Computed values

Within HSE06 hybrid DFT, Sc4C3 [I-43d, no. 220] ((110) plane strained biaxially by -1.6%) is found to have a computed bandgap energy of 0.93 eV. Within BEEF-vdW, B19 WIr [Pmma, no. 51] is found to have an average volume per atom of 15.2 Å3/atom. In the lab, it shows a volume of 14.78 Å³/atom (diffraction). Si2S3 [R-3, no. 148] was studied in r²SCAN+rVV10, where its average volume per atom equals 20.3 Å3/atom. Y5BSe4 [I4/m, no. 87] was studied in DFT (PBEsol), where its bulk elastic modulus equals 83 GPa. Within HSE06 hybrid DFT, Zn2InBi2 [I4/mmm] (on the lattice of Zn2InSb2) is found to have a density of states within about 0.2 eV of the Fermi energy of 0.294 states/eV per atom. Within TPSS, NiPdSn2O8 [Imm2, no. 44] (remark: doubtful: the average over energy may be far from the value at the Fermi level itself, and can even change the other way) is found to have a density of states within about 0.4 eV of the Fermi energy of 0.315 states/eV per atom. Within r²SCAN+SOC, Rh5Al3 [Cmmm, no. 65] is found to have an average volume per atom of 13.5 Å3/atom. Within r²SCAN0, SrPdBr6 [R-3m, no. 166] is found to have a computed lowest direct bandgap of 1.996 eV.